Simulation summary

tetragonal KSrNb2O6 [P4/mmm] by PBEsol (remark: without LO-TO splitting) → maximum zone-center phonon frequency (no LO-TO splitting) 760 1/cm
orthorhombic MgCdZnS3 [Imm2] by r2SCAN → formation energy per atom -1.15 eV per atom
rhombohedral CsLi2P [R-3m], cell parameters taken from CsLi2As by HSE06 → calculated minimum vertical band gap 1.372 eV
monoclinic Li2HgSiS3Te [Cm] by rev-vdW-DF2 → volume per atom 23.0 A^3/atom
In4GaAlN6 [P3m1] by HSE06 → calculated E_gap 1.32 eV
delafossite CuInO2 [R-3m], +0.75% uniaxial strain along [11-20] by HISS (remark: without LO-TO splitting) → maximum zone-center phonon frequency (no LO-TO splitting) 704 1/cm; vs experimental value: unstrained CuInO2 (3-layer polytype, R-3m): highest zone-centre phonon 678 cm⁻¹ (powder, Raman)
tetragonal Al4NiZn3 [P4/mmm] by r2SCAN → average DOS within approximately ±0.2 eV of the Fermi level 0.359 states/eV per atom
tetragonal Na2TeCl2Br4 [I4/m] by HSE06 (remark: doubtful: it relaxed to a cell whose proportions differ from the given one's by over 8%) → calculated minimum vertical band gap 3.353 eV, hole effective mass (harmonic mean over directions) 2.256 m_0
tetragonal YAg2Si2 [I4/mmm] by PBEsol+SOC → average DOS within approximately ±0.2 eV of the Fermi level 0.212 states/eV per atom
hcp Co [P63/mmc], +1% uniaxial strain along [1-100] by EAM (force field) (remark: without LO-TO splitting) → maximum zone-center phonon frequency (no LO-TO splitting) 361 1/cm
tetragonal CsKHgSe2 [I-4m2] by HSE06 → mass density 4.983 g/cm^3, ⟨dNN⟩ 3.157 Å, a 4.849 Å, lattice constant c 15.04 Å, mean distance between the potassium site and the 4 closest atoms 2.942 Å
orthorhombic GaAl2N3 [Imm2], -2% biaxial strain parallel to (001) by r2SCAN → volume per atom 10.5 A^3/atom
triclinic KGe2H3O5 [P1] by MACE-MPA-0 (machine-learned potential) → minimum optical phonon frequency ω_min at the Γ point (imaginary modes negative) 66.22 1/cm
tetragonal Ir3Zn [P4/mmm] by SevenNet-l3i5 (machine-learned potential) → volume per atom 14.6 A^3/atom
TiO2-II, ε = +2.4% along [010], all other strain components zero by SevenNet-0 (machine-learned potential) → energy relative to the unstrained structure 4.276 meV/atom, σ (uniaxial, tension positive) 5.268 GPa
trigonal Zr6CN5 [P-31m] by PET-MAD-S 1.6 (machine-learned potential) → formation energy per atom -1.80 eV per atom
tetragonal Co2NiGa3 [P4/mmm] by r2SCAN → average DOS within approximately ±0.4 eV of the Fermi level 0.484 states/eV per atom
orthorhombic ordered Mg0.5Cd0.5S0.5Se0.5 [Pmm2] by HSE06 → calculated E_gap 2.63 eV
rhombohedral Ga4Al3NSb6 [R3m] by PBEsol → formation energy per atom 0.01 eV per atom
Al8PAs5Sb2 [R3m] by HSE06 → calculated minimum vertical band gap 1.454 eV, hole effective mass (harmonic mean over directions) 0.293 m_0
monoclinic ordered Sc0.5Al0.5YN2 [P2/m] by PBEsol (remark: without LO-TO splitting) → maximum zone-center phonon frequency (no LO-TO splitting) 638 1/cm
rhombohedral ZnSiN2 [R-3m], pressurized to 4 GPa by PBEsol (remark: doubtful) → lattice thermal conductivity in the c direction at room temperature 7.050 W/mK
tetragonal LaTiAs [P4/nmm] by HSEsol → incompressibility 80 GPa
trigonal NaAg3Li2Sb2 [P3m1] by PET-OMat-S (machine-learned potential) → formation energy per atom -0.26 eV per atom